DFT results

Ru-Rh compound Ru9Rh in P-6m2, (0001) plane strained biaxially by -1%; DFT-PBEsol; theoretical bandgap energy 0.0 eV
CuPt-ordered In0.5Ga0.5Sb in R3m, 3 GPa; BLYP; cell volume per atom 33 Å3/atom
HfZrTi2Se8 in P422; DFT-PBEsol; cell volume per atom 22 Å3/atom
La-Ni-Al compound La2NiAl8 in P4/mmm, under +1.12% shear between [001] and [110]; DFT-PBE; electronic density of states near the Fermi level (within about 0.4 eV) 0.401 states/eV per atom; strain energy 0.343 meV/atom; shear stress 0.486 GPa
ordered Sc0.8In0.2N in Immm, (100) plane strained biaxially by +0.75%; DFT-PBEsol (remark: doubtful: the differences between the cells may be largely numerical noise or rounding); me* 0.29 m_0
cooperite (PtS), +1.5% (001) biaxial strain, out-of-plane dimension fixed; DFT-PBEsol; mean nearest-neighbor separation 2.326 angstrom; shortest Pt–neighbor distance in the first coordination shell 2.326 angstrom; longest Pt–X distance (X = first-shell neighbor) 2.326 angstrom
barium scandium iridium silicide BaScIr6Si4 in P6/mmm; PET-OMAD-S (machine-learned potential); cell volume per atom 16 Å3/atom
MoNb7N8 in Pmmm; MACE-MPA-0 (machine-learned potential); cell volume per atom 11 Å3/atom
rhodochrosite (MnCO3) in R-3c, (10-10) plane strained biaxially by -1%; MACE-MPA-0 (machine-learned potential); strain energy 1.013 meV/atom; average in-plane stress (σxx + σyy)/2 (tensile > 0) -1.485 GPa
indium aluminum gallium telluride In4AlGaTe6, sheet; DFT-PBE; theoretical bandgap energy 1.7 eV
lead zirconium titanium oxide Pb2ZrTiO6 in P4mm, ε_[100] = -1%, uniaxial; DFT-PBE (remark: doubtful); direction-averaged hole mass mh (harmonic mean) 0.573 m_0
strontium bismuth niobium oxide Sr2BiNbO6 in P4/mmm; DFT-PBE; cell length a 4.278 angstrom; c-axis length 8.509 angstrom; mass density 6.112 g/cm³; mean nearest-neighbor separation 2.244 angstrom
gallium selenide GaSe in Fm-3m; PBE+D3(BJ); electronic density of states near the Fermi level (within about 0.2 eV) 0.410 states/eV per atom; average band velocity magnitude at EF 9.864 10⁵ m/s
magnesium lanthanum titanium oxide MgLa2TiO6 in P4/mmm; DFT-r2SCAN; cell volume per atom 12 Å3/atom [experiment: MgLa2TiO6 (P21/c): volume = 12.10 Å³/atom (diffraction)]
tungsten tantalum silicide W3TaSi8 in P2/m; PET-OMAD-S (machine-learned potential); bulk elastic modulus 205 GPa
strontium silicide Sr5Si3 in I4/mcm, (001) plane strained biaxially by +1%; DFT-PBEsol; cell volume per atom 31 Å3/atom [experiment: unstrained Sr5Si3 (I4/mcm): volume = 32.17 Å³/atom (298 K, diffraction)]